Calculated properties

At the r2SCAN+rVV10 level, a Mo atom occupying a Cu lattice site in CuSiO₃ (Pmma) (1/6 substitution) (remark: not the ground state; doubtful: the result may have an error that comes from the set-up or the analysis) shows a maximum site-projected spin moment of 1.748 Bohr magnetons. According to r2SCAN meta-GGA, VH₄O₂Cl₂ (C2/m) (remark: not the ground state) has a maximum site-projected spin moment of 2.407 Bohr magnetons. At the PBEsol+U+D4 level, a sheet of NpSeO₅ (P2₁/m) (thickness of 2 layers) shows a maximum site-projected spin moment of 0.803 Bohr magnetons. At the PBEsol+U+SOC level, a sheet of CrPO₅ (P4/n) (1L nanosheet) shows a maximum site-projected spin moment of 1.173 Bohr magnetons and a largest absolute orbital contribution to an atom's magnetic moment of 0.027 Bohr magnetons. At the HSE06+D3 level, a sheet of magnesium vanadium iodide (MgVI₄) (P2/m) (1L nanosheet) shows a maximum site-projected spin moment of 2.683 Bohr magnetons. According to DFT-LDA, a sheet of manganese chromium oxide (MnCr₂O₈) (P3̄) (thickness of 2 layers) has a maximum site-projected spin moment of 2.665 Bohr magnetons. At the r2SCAN+D3(BJ)-ATM level, the (112̄0) surface plane of strontium rhodium oxide (SrRh₂O₆) (P3̄1m) (10.4 Å thick film) shows a maximum site-projected spin moment of 0.702 Bohr magnetons. At the BEEF-vdW level, BaMnS₂O₈ (P321) shows a maximum site-projected spin moment of 4.567 Bohr magnetons. At the DFT (PBEsol) level, the (11-20) surface of CsCrVCl6 (P312) (12.4 Å film) shows a maximum site-projected spin moment of 3.111 Bohr magnetons. According to LAK, Mn4VFeGe2N2 (I422) has a maximum site-projected spin moment of 3.250 Bohr magnetons. According to r2SCAN+rVV10, the (0 1 0) surface plane of titanium tantalum oxide (TiTaO₄) (P2₁/c) (9.4 Å thick film) has a maximum site-projected spin moment of 0.699 Bohr magnetons. At the r2SCAN+rVV10 level, the (0 1 0) surface plane of calcium manganese fluoride (CaMnF₆) (C2/m) (14.3 Å thick film) shows a maximum site-projected spin moment of 2.562 Bohr magnetons. According to HSE06 hybrid DFT, triclinic CuWO₄ (remark: not the ground state) has a maximum site-projected spin moment of 0.781 Bohr magnetons. Experiment gives it an ordered moment of 0.67 μB (for Cu). At the DFT-LDA level, hexagonal Gd2O3 (P-3m1) shows a maximum site-projected spin moment of 6.867 Bohr magnetons. At the r2SCAN meta-GGA level, the (1 0 0) surface plane of potassium sodium chromium oxide (KNa₂CrO₄) (I4̄2m) (14.4 Å thick film) shows a maximum site-projected spin moment of 0.845 Bohr magnetons. At the r2SCAN meta-GGA level, a Sn atom occupying a Fe lattice site (next to 2 Fe and 6 Si) in iron silicide (Fe₂Si) (P3̄m1) (1/24 substitution) shows a maximum site-projected spin moment of 2.778 Bohr magnetons. At the HSE06 hybrid DFT level, the (0001) surface plane of neptunium iodide (NpI₃) (P6₃/m) (9.1 Å thick film) (remark: not the ground state) shows a maximum site-projected spin moment of 3.972 Bohr magnetons. According to BEEF-vdW, Ca2Ag2CoO2S2 (I4/mmm) (remark: doubtful) has a maximum site-projected spin moment of 1.688 Bohr magnetons. At the DFT-LDA level, KGdS2 (R-3m) shows a maximum site-projected spin moment of 7.085 Bohr magnetons. According to HSE06 hybrid DFT, the (110) surface of TaRuFeAl (F-43m) (4.2 Å film) has a maximum site-projected spin moment of 2.670 Bohr magnetons. According to HSE06 hybrid DFT, neptunium chloride (NpCl₄) (I4₁/amd) has a maximum site-projected spin moment of 2.890 Bohr magnetons. At the HSE06 hybrid DFT level, the (1 0 0) surface plane of europium iron oxide (EuFeO₃) (Pnma) (5.3 Å thick film) (remark: not the ground state) shows a maximum site-projected spin moment of 6.046 Bohr magnetons. At the DFT (PBEsol) level, CsFeCl4 (Pnma) shows a maximum site-projected spin moment of 3.677 Bohr magnetons. According to HISS, Gd₂OS₂ (P2₁/c) has a maximum site-projected spin moment of 6.934 Bohr magnetons.